{"formula": "Sr₃Co₂O₆", "sg": "I4/mmm", "xc": "DFT (PBEsol)", "volume [Å³ per atom]": 12.7}
{"formula": "Nb₂RuAl₃", "sg": "R3̄m", "xc": "N12", "volume [Å³ per atom]": 15.2}
{"formula": "Mg₂LiGaS₄", "sg": "I4̄2m", "xc": "PET-MAD-S 1.6 (machine-learned potential)", "volume [Å³ per atom]": 21.5}
{"formula": "NaO₃", "sg": "P2₁", "case": "+0.5% [001] uniaxial strain", "xc": "hybrid DFT (HSE06)", "remark": "doubtful: it relaxed to a cell whose proportions differ from the given one's by over 8%", "volume [Å³ per atom]": 13.6, "experiment": "unstrained NaO3 (Imm2): volume 13.33 Å³/atom (diffraction)"}
{"formula": "BaSrZn₂SiSn", "sg": "P3m1", "xc": "WC", "volume [Å³ per atom]": 26.5}
{"formula": "ordered Mg₀.₅Zn₀.₅O", "sg": "P4̄m2", "case": "-3% (001) biaxial strain", "xc": "DFT (LDA)", "volume [Å³ per atom]": 11.3}
{"formula": "Nb₃Au₂", "sg": "I4/mmm", "xc": "optB88-vdW", "volume [Å³ per atom]": 18.0, "experiment": "volume 17.34 Å³/atom (diffraction)"}
{"formula": "In2Si2O7", "sg": "C2/m", "case": "+2% uniaxial strain along [001]", "xc": "r²SCAN+D3(BJ)", "volume [Å³ per atom]": 12.0, "experiment": "unstrained In2Si2O7 (C2/m): volume 11.89 Å³/atom (300 K, diffraction)"}
{"formula": "YPt2Li", "sg": "I4/mmm", "xc": "BEEF-vdW", "volume [Å³ per atom]": 18.3}
{"formula": "ZnHfN₂", "sg": "I4̄2d", "xc": "PET-MAD-S 1.6 (machine-learned potential)", "volume [Å³ per atom]": 13.3}
{"formula": "C15 Laves phase TaV₂", "case": "+1.6% (111) biaxial strain", "xc": "r²SCAN+D3(BJ)-ATM", "volume [Å³ per atom]": 14.9, "experiment": "unstrained TaV2 (Fd-3m): volume 15.29 Å³/atom (diffraction)"}
{"formula": "Ga5P2As2Sb", "sg": "I-4m2", "xc": "SOGGA", "volume [Å³ per atom]": 22.4}
{"formula": "Hf₅Mo", "sg": "Cmmm", "xc": "SevenNet-0 (machine-learned potential)", "volume [Å³ per atom]": 21.1}
{"formula": "Mg₂Cd₃S₃Se₂", "sg": "R3m", "xc": "hybrid DFT (HSE06)", "volume [Å³ per atom]": 25.7}
{"formula": "ordered Si₀.₅Ge₀.₂₅Sn₀.₂₅", "sg": "Pmm2", "xc": "PET-OMAD-S (machine-learned potential)", "volume [Å³ per atom]": 23.8}
{"formula": "PtCuAgZn", "sg": "P4mm", "xc": "DFT (PBEsol)", "volume [Å³ per atom]": 14.0}
{"formula": "CoFeO₃", "sg": "R3c", "xc": "DFT (PBEsol)", "volume [Å³ per atom]": 8.9}
{"formula": "TiWB", "sg": "Cmcm", "xc": "PET-MAD-S 1.6 (machine-learned potential)", "volume [Å³ per atom]": 12.3}
{"formula": "ordered W₀.₆₂₅Mo₀.₃₇₅", "sg": "P4/mmm", "xc": "DFT (r2SCAN)", "volume [Å³ per atom]": 15.8}
{"formula": "Hf₃SiO₈", "sg": "P4̄3m", "xc": "DFT (r2SCAN)", "volume [Å³ per atom]": 10.3}
{"formula": "Ti₅Sn", "sg": "Cmmm", "xc": "DFT (r2SCAN)", "volume [Å³ per atom]": 17.8}
{"formula": "In₂Ga₄N₃Sb₃", "sg": "P3m1", "xc": "DFT (r2SCAN)", "volume [Å³ per atom]": 20.9}
{"formula": "Ru₂NiAl₃", "sg": "P3̄m1", "xc": "HSE12s", "volume [Å³ per atom]": 12.5}
{"formula": "RaP2O6", "sg": "P-31m", "xc": "r²SCAN+D4", "volume [Å³ per atom]": 12.1}
{"formula": "Ba₄SnGe₃O₁₂", "sg": "P1", "xc": "DFT (PBEsol)", "volume [Å³ per atom]": 17.0}
{"formula": "BaAlCu₂", "sg": "R3m", "xc": "DFT (r2SCAN)", "volume [Å³ per atom]": 23.3}
{"formula": "Ti2SiO", "sg": "R3m", "xc": "hybrid DFT (HSE06)", "volume [Å³ per atom]": 12.1}
{"formula": "Li2MnSnSe4", "sg": "I-4", "case": "+3% biaxial strain in the (001) plane", "xc": "hybrid DFT (HSE06)", "volume [Å³ per atom]": 26.3}
{"formula": "Rh₂CuAl₄", "sg": "P4/mmm", "xc": "DFT (r2SCAN)", "volume [Å³ per atom]": 14.6}
{"formula": "ScBiO3", "sg": "Cc", "case": "-1.5% biaxial strain in the (100) plane", "xc": "PET-OMat-S (machine-learned potential)", "volume [Å³ per atom]": 13.8, "experiment": "unstrained ScBiO3 (C2): volume 13.73 Å³/atom (diffraction)"}
{"formula": "MgHg₂O₃", "sg": "Pmm2", "xc": "DFT (PBEsol)", "volume [Å³ per atom]": 15.2}
{"formula": "L12 Ni3Sn", "sg": "Pm-3m", "xc": "SOGGA11", "volume [Å³ per atom]": 13.9, "experiment": "volume 13.03 Å³/atom (diffraction)"}